Simulation summary

grossular (Al2Ca3O12Si3) by an estimate of Ce³⁺'s light (PBEsol ΔSCF and a learned potential's force constants, scaled to measurement) -> estimated photon energy of 5d → 4f emission from trivalent cerium 2.46 eV
Cl8Rb2Sr3 [C2/m] by an estimate of Ce³⁺'s light (PBEsol ΔSCF and a learned potential's force constants, scaled to measurement) -> estimated photon energy of 5d → 4f emission from trivalent cerium 3.42 eV
Cs2FH5RbY [I4mm] by an estimate of Ce³⁺'s light (r2SCAN+U ΔSCF and a learned potential's force constants, scaled to measurement) -> estimated photon energy of 5d → 4f emission from trivalent cerium 1.80 eV